Calculated properties

[AM05] Bi2HfMgO6 [R3, no. 146], in the MgBi2TiO6 lattice (remark: doubtful): electron effective mass m* = 0.59 m₀
[DFT-PBE] AlAs [F-43m, no. 216], in the AlP lattice (remark: without LO-TO splitting): highest optical phonon frequency at Γ = 397 cm-1; vs lab value: unstrained AlAs (zinc blende, F-43m): highest zone-centre phonon 363 cm⁻¹ (Raman)
[DFT (LDA)] O8Si3Zr [P3m1, no. 156]: formation energy = -3.0 eV/atom
[PET-OMat-S (machine-learned potential)] MoN5Ti4 [R-3m, no. 166]: elastic stiffness constant C44 = 169.7 GPa
[GFN1-xTB (tight binding)] ordered Ga0.75Al0.25P [P3m1, no. 156], +2% strain along the [0001] axis, no transverse cell relaxation: ΔE vs. the undeformed cell = 3.888 meV/atom, uniaxial stress (+ tensile, − compressive) = 2.747 GPa
[DFT-PBE] InN [P63/mmc] (remark: doubtful: it includes the strain energy of another functional's geometry): energy difference ΔE with respect to the wurtzite phase = 379.4 meV/atom
[DFT-PBEsol] Cd2O4V [I4/mmm, no. 139] (remark: doubtful): formation energy = -1.5 eV/atom
[DFT-PBE] Cl2OSr2 [Cmmm, no. 65], 1.5 GPa: calculated bandgap = 3.5 eV
[DFT-PBE] S3Sc2 [C2/m, no. 12], +1% [010] uniaxial strain: ΔE vs. the undeformed cell = 0.646 meV/atom, uniaxial stress (+ tensile, − compressive) = 1.062 GPa
[AM05] CGeSn2 [P3m1, no. 156]: N(E) within ~0.2 eV of E_F = 0.190 states/eV per atom, average Fermi velocity = 3.916 10⁵ m/s
[DFT-PBE] AlNi [R-3m, no. 166], (0001) in-plane biaxial strain of +1.6%, no out-of-plane cell relaxation (remark: without LO-TO splitting): highest optical phonon frequency at Γ = 325 cm-1
[DFT-PBEsol] CO4Sn [P4/nbm, no. 125] (remark: doubtful: it includes the strain energy of another functional's geometry): formation energy = -1.1 eV/atom
[MACE-MPA-0 (machine-learned potential)] AuCuSn2 [P-6m2, no. 187]: bulk modulus B = 70 GPa
[DFT-PBEsol] B2IrMnP2 [P1, no. 1], 2 GPa (remark: doubtful: the cells may differ in a second way, such as a distortion that only some of them made, so their differences needn't come from the stated change): lattice parameter a = 3.387 Å, b-axis length = 4.068 Å, c lattice constant = 5.049 Å, D_calc = 8.200 g/cm^3, average nearest-neighbor distance ⟨d_NN⟩ = 2.088 Å, shortest Ir nearest-neighbour distance = 2.147 Å
[GFN1-xTB (tight binding)] ordered Sn0.25Si0.25Ge0.5 [Pm, no. 6], (100) in-plane biaxial strain of +1.5%, no out-of-plane cell relaxation: ΔE vs. the undeformed cell = 5.196 meV/atom, average in-plane normal stress (+ tensile, − compressive) = 2.076 GPa
[AM05] ZrN [P63/mmc]: V/N = 12 Å3/atom; vs lab value: ZrN (Fm-3m): volume 11.99 Å³/atom (diffraction)